Simulation summary

1. HfPt2S6 in C2/m, sheet, 1 layer: DFT-PBE electron affinity χ 4.8 eV
2. OsRuAl4 in C2/m, (100)-oriented surface, 8.4-Å-thick slab: DFT-PBE surface energy γ 1.9 J/m2
3. GeSiO4 in P21/c, (010) surface, 6.6 Å film: DFT-PBE mean nearest-neighbour distance 1.772 angstrom, separation of the film's two opposite outermost atomic planes 6.254 angstrom, minimum distance between any two atoms 1.714 angstrom
4. Na2PdC2 in P-3m1, B dopant on a C site, sublattice concentration 1/12: r²SCANh (remark: doubtful) calculated largest E_g near the Fermi energy 0.645 eV, net μ_spin per cell 1 μB, largest local spin magnetic moment μ_spin 0.274 μB; vs measured: undoped Na2PdC2 (P-3m1): smallest direct gap = 2.09 eV (powder, diffuse reflectance)
5. TiTaRu2 in P4/mmm, (110)-oriented surface, 4.3-Å-thick slab: DFT (r2SCAN) calculated E_g 0.0 eV
6. MgHfSi2O7 in C2, Cu dopant on a Mg site, sublattice concentration 1/4: hybrid DFT (HSE06) calculated HOMO-LUMO gap 3.861 eV, net μ_spin per cell 1 μB, largest local spin magnetic moment μ_spin 0.794 μB
7. In2Al2As3P in Fmm2, neutral missing As atom (site 2 of 2), 40-atom cell, chemical potentials of the pure elements: r²SCAN+D3(BJ)-ATM (remark: doubtful: it includes the strain energy of another functional's geometry) defect formation energy 3.8 eV
8. Ni2AgSn in Fm-3m, (110)-oriented surface, 8.6-Å-thick slab: BLYP (remark: doubtful: it includes the strain energy of another functional's geometry) surface energy γ 0.4 J/m2
9. ZnAs in Pbca, (001)-oriented surface, 7.6-Å-thick slab: DFT-PBE calculated E_g 0.8 eV; vs measured: bulk ZnAs (Pbca): band gap = 0.9 eV (diffuse reflectance)
10. ZrTiGe2Si2 in F222: AM05 electronic density of states near the Fermi level (within about 0.4 eV) 0.361 states/eV per atom
11. Ti3Co2NiSi3 in Amm2: PET-OMat-S (machine-learned potential) atomic volume 13 A^3/atom
12. Ti2VN3 in I4/mmm, (001)-oriented surface, 12.5-Å-thick slab: PET-OMat-S (machine-learned potential) surface energy γ 0.9 J/m2
13. Nb2Mo4IrPt in Pm: r²SCAN+D3(BJ) electronic density of states near the Fermi level (within about 0.4 eV) 0.991 states/eV per atom
14. alpha-GeSe in Pnma, sheet, 2 layers: DFT (LDA) electron affinity χ 3.8 eV; vs measured: GeSe (Pnma): electron affinity = 4.27 eV (ionisation energy less the band gap)
15. NiAs-type MnSb, (10-10)-oriented surface, 3.5-Å-thick slab: DFT-PBE electronic density of states near the Fermi level (within about 0.2 eV) 0.462 states/eV per atom, spin polarization near the Fermi level -37.25 %, largest local spin magnetic moment μ_spin 3.467 μB
16. CdZnAl4O8 in F-43m, Ga dopant on a Cd site, sublattice concentration 1/4: DFT-PBE calculated largest E_g near the Fermi energy 3.074 eV, calculated HOMO-LUMO gap 0.000 eV
17. WPtNi in Imm2, (100) surface, 5.4 Å film: DFT-PBE work function 4.5 eV
18. ZnSiP2 in P3m1, (11-20)-oriented surface, 3.8-Å-thick slab: DFT-PBE calculated direct gap E_g,dir 1.873 eV; vs measured: bulk ZnSiP2 (I-42d): smallest direct gap = 2.96 eV (298 K)
19. CdSc2O4 in Fd-3m, neutral missing Sc atom, simulation box of 28 atoms: DFT (r2SCAN) largest local spin magnetic moment μ_spin 0.493 μB
20. CsRbW4O12 in F-43m: DFT (LDA) atomic volume 15 A^3/atom
21. MgF2 in Pa-3, (001)-oriented surface, 7.4-Å-thick slab: DFT-PBEsol surface energy γ 0.9 J/m2
22. Ga4AlP5 in R3m: PET-MAD-S 1.6+D3(BJ) (machine-learned potential) atomic volume 20 A^3/atom
23. SeS2 in C2: PBE+D3(BJ) calculated E_g 1.4 eV
24. HInO2 in Pmn2_1, (100)-oriented surface, 8.1-Å-thick slab: DFT (LDA) electron affinity χ 4.8 eV